DFT results

1. Ba3Co2FeO8 (space group P21/m): r2SCAN+U largest atomic moment 3.37 μB, magnetisation 0.00 T, lead of parallel spins over the best other order -47 meV per magnetic atom
2. MnCsBr3 (space group P63/mmc): r2SCAN+U largest atomic moment 4.56 μB, magnetisation 0.00 T, lead of parallel spins over the best other order -20 meV per magnetic atom; vs measured: ordered moment 3.3 μB (for Mn, neutron diffraction)